compound & symmetry & system & method & remark & ionization energy [eV] & measured \\
\hline
clinopyroxene MgGeO$_{3}$ (001) surface & No. 15 & 7.7 Å thick film & PBE+D3(BJ) & - & 6.49 & - \\
Nb$_{2}$S$_{5}$ (100) surface & No. 5 & 7.8 Å thick film & HSE06+D3(BJ) & - & 6.95 & - \\
KInS$_{2}$ (11-20) surface & No. 166 & 5.8 Å thick film & r²SCAN & - & 4.76 & - \\
ordered Sr$_{0.5}$Ca$_{0.5}$Br$_{2}$ (11-20) surface & No. 166 & 7.8 Å thick film & RPBE & - & 5.58 & - \\
Y2ScAlO6 & P-6m2 & (11-20) surface, 7.0 Å film & r²SCAN & - & 5.33 & - \\
ordered Sn$_{0.5}$Si$_{0.5}$O$_{2}$ (010) surface & No. 65 & 12.9 Å thick film & HSE06@PBE & - & 8.59 & - \\
alpha-CuGaO$_{2}$ (11-20) surface & - & 4.5 Å thick film & B3LYP+D3(BJ) & - & 5.62 & - \\
alpha-SnSe & No. 62 & nanosheet, 1-layer slab & HSE06@PBE & - & 4.69 & SnSe (orthorhombic (GeS-type, Pnma)): ionisation energy 4.92 eV ((100) face, XPS secondary cut-off) \\
ordered In$_{0.8}$Ga$_{0.2}$P (100) surface & No. 44 & 6.1 Å thick film & optB88-vdW & - & 5.26 & - \\
Ga2AlAs3 & Imm2 & (010) surface, 18.1 Å film & HSE06@PBE & - & 5.45 & - \\
orthorhombic CsPbBr$_{3}$ (010) surface & - & 9.1 Å thick film & PBEsol & - & 5.89 & CsPbBr3 (orthorhombic perovskite, Pnma): ionisation energy 5.61 eV (film, UPS) \\
wurtzite CdS (10-10) surface & - & 14.3 Å thick film & HSE06@PBE & - & 6.57 & CdS (P63mc): ionisation energy 7.26 eV (photoemission) \\
ordered In$_{0.5}$Al$_{0.5}$BSb$_{2}$ (010) surface & No. 8 & 8.1 Å thick film & r²SCAN & - & 4.84 & - \\
PbZnSe$_{2}$ & No. 160 & nanosheet, 4L & PBE & doubtful & 5.55 & - \\
karrooite (MgTi$_{2}$O$_{5}$) & - & (001)-oriented surface, 15.2 Å thick film & PBE & - & 6.11 & - \\
beta-Ge$_{3}$N$_{4}$ (0001) surface & No. 176 & 7.8 Å thick film & PBEsol & - & 5.98 & - \\
Sb2Te3 & R-3m & sheet, 2 layers & revPBE+D3 & - & 4.72 & - \\
rock salt BaTe (110) surface & - & 10.0 Å thick film & HSE06 & - & 4.55 & BaTe (cubic, Fm-3m): ionisation energy 4.8 eV (298 K, photoelectric threshold) \\
CdSiCS & P3m1 & (11-20) surface, 10.0 Å film & AM05 & - & 4.54 & - \\
In$_{3}$NP$_{2}$ (11-20) surface & No. 156 & 5.9 Å thick film & HSE06+D3(BJ) & - & 5.59 & - \\
MnP$_{2}$SnSe$_{4}$S$_{2}$ & - & nanosheet & HSE06 & - & 5.56 & - \\
ordered Ga$_{0.2}$Al$_{0.8}$P$_{0.6}$As$_{0.4}$ (11-20) surface & No. 160 & 3.9 Å thick film & WC & - & 5.67 & - \\
HfO2 & P42/nmc & (100) surface, 3.6 Å film & HSE06@PBE & - & 7.25 & - \\
Cu$_{2}$SnS$_{3}$ (010) surface & No. 9 & 11.3 Å thick film & r²SCAN & - & 4.89 & Cu2SnS3 (Cc): ionisation energy 5.18 eV (powder, photoemission yield spectroscopy) \\